Simulation summary

Q: What does PBEsol give for HInO2 (space group #31) (-3.6% (001) biaxial strain, out-of-plane dimension fixed)?
A: The calculated direct gap E_g,dir is 2.052 eV.
In the lab, HInO2 (Pmn21) shows an optical gap of 3.7 eV (at an unstated temperature, by diffuse reflectance, on a powder).